First-principles data

Task: estimate the GGA-PBE result for a 2D form of Hf₃S₃Te₂Se.
Answer: average nearest-neighbour interatomic distance 2.647 Å, out-of-plane distance between the outermost atoms 3.232 Å, lattice constant a 6.545 Å, average distance between Te and its 3 nearest neighbours 2.907 Å and average distance between Se and its 3 nearest neighbours 2.686 Å

Task: estimate the GGA-PBEsol result for Sc₃GaO₆ in R3, #146.
Answer: crystal density 4.235 g cm⁻³, average nearest-neighbour interatomic distance 1.992 Å, lattice constant a 5.269 Å, lattice constant c 14.71 Å, average distance between Ga and its 3 nearest neighbours 1.920 Å and average distance between Sc and its 3 nearest neighbours 2.067 Å

Q: What does GGA-PBE give for PbCdSSe in R3m, #160?
A: The computed smallest valence-to-conduction band gap at the same k-point is 1.223 eV.

Task: estimate the GLLB-SC result for a Br atom occupying a Cl lattice site (3-fold site) in cotunnite-type stannous chloride (1/16 substitution).
Answer: computed largest spacing between adjacent energy levels near the Fermi level 4.845 eV and computed electronic gap between occupied and empty levels 4.845 eV
Experiment gives undoped SnCl2 (Pnma) a band gap of 3.9 eV (300 K, diffuse reflectance).

Q: What does LDA (VWN) give for the (001) facet of face-centered cubic silver (slab thickness = 8.1 Å)?
A: The mean density of states in a window of roughly ±0.2 eV centred on EF is 0.286 states/eV per atom.

Q: What does GGA-PBE give for the (11-20) facet of RuCuAl₄ in R-3m, #166 (slab thickness = 8.2 Å)?
A: The electron work function is 4.5 eV.

Task: estimate the GGA-PBEsol result for ordered Sn₀.₅Si₀.₅ in I-4m2, #119.
Answer: crystal density 4.580 g cm⁻³, average nearest-neighbour interatomic distance 2.540 Å, lattice constant a 4.208 Å, lattice constant c 18.03 Å and average distance between Si and its 4 nearest neighbours 2.489 Å

Task: estimate the TPSS result for the (11-20) facet of ordered AgBr₀.₅I₀.₅ in R3m, #160 (slab thickness = 8.9 Å).
Answer: computed smallest valence-to-conduction band gap at the same k-point 1.904 eV

Q: What does GGA-PBEsol give for Ti₂TaNbO₈ in C222, #21 (remark: doubtful: it includes the strain energy of another functional's geometry)?
A: The enthalpy of mixing ΔH_mix from the I-4m2 end members TiTaO₄ and TiNbO₄ is -1.993 meV per atom.

Task: estimate the PBE+D3(BJ) result for HfSnSe₄ in P2/m, #10.
Answer: volume per atom 25 A^3/atom

Q: What does GGA-PBE give for the (110) facet of ordered Ta₀.₅Nb₀.₅Ru in P4/mmm, #123 (slab thickness = 4.3 Å) (remark: doubtful: it includes the strain energy of another functional's geometry)?
A: The surface energy is 2.4 J m⁻².

Task: estimate the r2SCAN+D3(BJ) result for a 2D form of CdTeMoO₆ in P-42₁m, #113 (layer count 1).
Answer: formation energy -1.7 eV atom⁻¹

Task: estimate the r2SCAN+D3(BJ) result for MoReS4 in Cc.
Answer: volume per atom 18 A^3/atom

Q: What does GGA-PBEsol give for the (100) surface of Pb2SSe in Pmn21 (6.4 Å film)?
A: The computed smallest valence-to-conduction band gap at the same k-point is 0.996 eV.
Measurements on bulk PbS0.5Se0.5 (alloy, Fm-3m) find a band gap of 0.33 eV (300 K).

Task: estimate the GGA-PBEsol result for a neutral vacant Na site in cubic sodium molybdate (28-atom supercell).
Answer: computed largest spacing between adjacent energy levels near the Fermi level 4.393 eV and computed electronic gap between occupied and empty levels 0.000 eV
In the lab, undoped Na2MoO4 (Fd-3m) shows an optical gap of 4.57 eV (absorption edge from [F(R)hv]^2 plot, UV-Vis diffuse reflectance).

Q: What does PET-OMAD-S+D3(BJ) (machine-learned potential) give for an As atom occupying a Se lattice site (site 2 of 5) in Zn₆SSe₅ in P1, #1 (1/10 substitution)?
A: The energy of substitution is 1.9 eV.